First-principles data

CoSi in Pnma, (100) surface, 10.6 Å film; DFT (LDA); net magnetic moment μ 0.2 Bohr magnetons per atom
orthorhombic ordered Hf0.25Ti0.75Au in Fmm2; DFT-HSE06; net magnetic moment μ 0.5 Bohr magnetons per atom
rhombohedral Ni2PdPt in R-3m, (11-20) facet, 5.3 Å slab; DFT-PBEsol; net magnetic moment μ 0.6 Bohr magnetons per atom
inverse Heusler CoMn2Sb; DFT-PBEsol; net magnetic moment μ 1.0 Bohr magnetons per atom [expt.: saturation moment per atom = 0.98 μB (polycrystal, 5 K, SQUID)]
Cu2Pt, (001) thin film, approx. thickness 11 Å, Fe instead of the outermost Cu; DFT-HSE06; net magnetic moment μ 0.7 Bohr magnetons per atom
Ni4Rh3, (001) thin film, thickness ≈ 12 Å, indexed as {100} in the underlying cubic cell, Ir substituted for the outermost Rh; HISS; net magnetic moment μ 1.1 Bohr magnetons per atom
monoclinic NiRb4O4 in C2/m, (010) facet, 6.3 Å slab; r2SCAN+rVV10; net magnetic moment μ 0.2 Bohr magnetons per atom
cubic VHf in Pm-3m; DFT-HSE06; net magnetic moment μ 1.5 Bohr magnetons per atom
Ni5Ge, (100) thin film, approx. thickness 11 Å, Pt instead of the outermost Ni; DFT-r2SCAN; net magnetic moment μ 0.3 Bohr magnetons per atom
orthorhombic CoVAs in Pnma, (001) facet, 13.7 Å slab; DFT (LDA); net magnetic moment μ 0.0 Bohr magnetons per atom
Z-phase TaCrN in P4/nmm, (100) surface, 4.5 Å film; DFT-r2SCAN (remark: doubtful); net magnetic moment μ 0.5 Bohr magnetons per atom
monoclinic CoY2Si2 in C2/m, (010) facet, 6.1 Å slab; DFT-r2SCAN; net magnetic moment μ 0.2 Bohr magnetons per atom
monoclinic Al8RuOs2Fe in Pm; DFT-PBEsol; net magnetic moment μ 0.1 Bohr magnetons per atom
LuFeNO in P4/mmm, (110) surface, 4.6 Å film; PBEsol+SOC; net magnetic moment μ 1.0 Bohr magnetons per atom
tetragonal Al5Pd4Co in P4/mmm, (101) facet, 11.6 Å slab; optPBE-vdW; net magnetic moment μ 0.0 Bohr magnetons per atom
tetragonal Ni5Fe4 in I4/mmm, (100) facet, 11.3 Å slab; DFT-PBEsol; net magnetic moment μ 1.6 Bohr magnetons per atom
trigonal CuAg3Co2 in P3m1; HSE12s; net magnetic moment μ 0.6 Bohr magnetons per atom
tetragonal NiPd2Co2 in I4mm; DFT-PBEsol; net magnetic moment μ 0.9 Bohr magnetons per atom
Rb2RhF6 in P-3m1, (11-20) surface, 11.8 Å film; WC; net magnetic moment μ 0.1 Bohr magnetons per atom
tetragonal Cu4FeS4 in I-42m; DFT-HSE06; net magnetic moment μ 0.4 Bohr magnetons per atom
trigonal NiCoMo in P3m1; DFT-PBEsol; net magnetic moment μ 0.3 Bohr magnetons per atom
rhombohedral NiCo2Ta in R-3m, (0001) facet, 18.5 Å slab; DFT-HSE06; net magnetic moment μ 0.4 Bohr magnetons per atom
hexagonal NiPdCo2 in P-6m2, (11-20) facet, 3.8 Å slab; r2SCAN+SOC; net magnetic moment μ 1.3 Bohr magnetons per atom
VHfO4, (001) thin film, ~10 Å thick ({110} of the parent tetragonal lattice); mBEEF; net magnetic moment μ 0.2 Bohr magnetons per atom